Calculated properties

Formula	Symmetry	Case	Method	Density of states within about 0.2 eV of the Fermi energy [states/eV per atom]	Average vF [10⁵ m/s]	Spin polarization near the Fermi level [%]	Highest spin moment of any atom [μB]	E_strained − E_unstrained [meV atom⁻¹]	Uniaxial tensile stress (negative in compression) [GPa]	lab value
Heusler MnPd2Sb	Fm-3m	+1.6% [001] uniaxial strain	GGA-PBEsol	0.428	5.367	-14.86	3.926	-0.403	-0.338	unstrained MnPd2Sb (Fm-3m): ordered moment = 4.4 μB (for Mn, magnetic and neutron diffraction study)